Computed values

- Au2 Cu1 Sn1 (P4mm, No. 99), (110) slab, d$_{slab}$ = 5.0 Å: PBE density of states within about 0.2 eV of the Fermi energy 0.491 states/eV per atom
- NbO2 (P63/mmc): SevenNet-l3i5 (machine-learned potential) (remark: doubtful: it includes the strain energy of another functional's geometry) E$_{form}$ -2.12 eV per atom; vs measured: NbO2 (I41/a): formation enthalpy = -796 kJ/mol (298 K, thermochemical tables)
- Bi1 In2 Sb1 (P4mm, No. 99): PBE+D3(BJ) density of states within about 0.4 eV of the Fermi energy 0.346 states/eV per atom
- Ga1 Mo6 Sb1 (Pm$\bar{3}$, No. 200), neutral Sb vacancy defect, relative to the pure elements, supercell of 32 atoms: PBE E$_{f}$ 1.87 eV
- Ba5 P4 (Pnma, No. 62), (100) slab, d$_{slab}$ = 8.3 Å: HSE06 computed smallest valence-to-conduction band gap at the same k-point 0.992 eV
- Al1 Ga2 In2 P5 (R3m, No. 160), (11$\bar{2}$0) slab, d$_{slab}$ = 6.0 Å: LDA valence band maximum below the vacuum level 5.59 eV
- S4 Sn1 Ti1 (P2/m, No. 10), Nb substituting for Ti, sublattice concentration 1/4: PBE+D3(BJ) lattice parameter a 5.633 Å, cell parameter along the b axis 3.511 Å, c 6.296 Å, avg. dopant–NN distance (6 neighbors) 2.472 Å, volume change per atom 1.387 %
- Al5 As2 P3 (R3m, No. 160): HSE06 computed smallest valence-to-conduction band gap at the same k-point 3.054 eV
- Ba2PCl (R-3m), (11-20) surface, 9.1 Å film: HSE06@PBE computed smallest valence-to-conduction band gap at the same k-point 1.870 eV
- Mo1 S2 Se2 Ta1 (P$\bar{6}$m2, No. 187), As substituting for Se, sublattice concentration 1/8: rev-vdW-DF2 substitutional energy 1.55 eV
- AlIn2Ga3N6 (Cm): PBE average electron effective mass 0.12 m_0
- Al2O3 (R-3), P substituting for O, 1 in 24: PBEsol lattice parameter a 4.880 Å, c 13.69 Å, avg. dopant–NN distance (4 neighbors) 2.306 Å, volume change per atom 4.355 %
- Mo1 Nb1 Si8 Ti4 W2 (Amm2, No. 38): vdW-DF-C09 density of states within about 0.4 eV of the Fermi energy 0.457 states/eV per atom, mixing energy relative to Ti$_{2}$WMoSi$_{4}$ and Ti$_{2}$WNbSi$_{4}$ in the Pmm2 structure -1.079 meV per atom
- Cd2 Mg1 Se3 (P2$_{1}$, No. 4), Cu substituting for Mg, sublattice concentration 1/4: HSE06 computed maximum gap around the Fermi energy 1.669 eV, computed energy of the lowest unoccupied state relative to the highest occupied state 0.000 eV
- alpha-NaFeO2-type SrHfN$_{2}$ (R$\bar{3}$m, No. 166), (11$\bar{2}$0) slab, d$_{slab}$ = 4.9 Å: LDA mean distance to the closest neighbouring atom 2.232 Å, slab thickness between the outermost nuclei 3.776 Å, separation of the closest pair of atoms 2.071 Å
- Cd2 In2 O5 (P$\bar{3}$m1, No. 164), two-dimensional crystal, number of layers: 2: PBE+D3(BJ) mean distance to the closest neighbouring atom 2.243 Å, z$_{max}$ − z$_{min}$ of the atomic positions 22.59 Å
- CsCl-type RuSi, (110) slab, d$_{slab}$ = 10.4 Å: PW91 E$_{vac}$ − E$_{F}$ 4.79 eV
- ZnAl (R-3m), Si substituting for Al, 1 in 16: PBE density of states within about 0.4 eV of the Fermi energy 0.341 states/eV per atom
- hcp Co (P63/mmc), Mn substituting for Co, 1 in 36: PBEsol (remark: doubtful) net spin magnetization integrated over the cell 57.46 Bohr magnetons
- Be2 Se3 Te3 Zn4 (Cm, No. 8): PBEsol average electron effective mass 0.15 m_0
- As2 Ba1 O8 Pb2 (P1, No. 1): SevenNet-0 (machine-learned potential) E$_{form}$ -1.67 eV per atom
- Bi1 Ge2 Sb1 Te5 (Cm, No. 8): HSE06 (remark: doubtful: it includes the strain energy of another functional's geometry) mixing energy relative to Ge$_{2}$Sb$_{2}$Te$_{5}$ and Ge$_{2}$Bi$_{2}$Te$_{5}$ in the Cm structure 0.531 meV per atom
- Ag1 Br1 Cl1 Cu1 (P3m1, No. 156), (11$\bar{2}$0) slab, d$_{slab}$ = 4.0 Å: PBEsol valence band maximum below the vacuum level 5.12 eV
- Ge3 Sn1 (Pmn2$_{1}$, No. 31), As substituting for Sn (site 1 of 2), sublattice concentration 1/8: SevenNet-l3i5 (machine-learned potential) substitutional energy 0.23 eV
- Si1 Te2 (P$\bar{3}$m1, No. 164), two-dimensional crystal, number of layers: 2: PBE+D3(BJ) E$_{vac}$ − E$_{F}$ 4.73 eV
- CoNiSi4 (C2/m), (100) surface, 12.3 Å film: PBEsol surface energy γ 1.56 J m-2
- Cl1 F1 Y2 (R3m, No. 160): LDA (remark: doubtful: it includes the strain energy of another functional's geometry) E$_{form}$ -2.22 eV per atom
- Ge2 S3 Sn1 (P3m1, No. 156), neutral Ge vacancy defect (site 1 of 2), relative to the pure elements, supercell of 24 atoms: PBEsol E$_{f}$ 0.45 eV
- MgHg2ZnS4 (Pmm2), As substituting for S (next to 4 Hg), 25% As: PBEsol lattice parameter a 3.926 Å, cell parameter along the b axis 3.932 Å, c 12.16 Å, avg. dopant–NN distance (4 neighbors) 2.615 Å, volume change per atom 1.736 %
- Mo1 N2 Zr1 (P$\bar{6}$m2, No. 187): PET-OMat-S (machine-learned potential) mean atomic volume 10.9 Å^3/atom
- Bi1 Sb1 Se1 Te2 (P2/m, No. 10), two-dimensional crystal, number of layers: 2: optB88-vdW computed E$_{g}$ 0.56 eV
- O3 Sr1 Ti1 (P4/mbm, No. 127): PBEsol lattice parameter a 5.509 Å, c 3.896 Å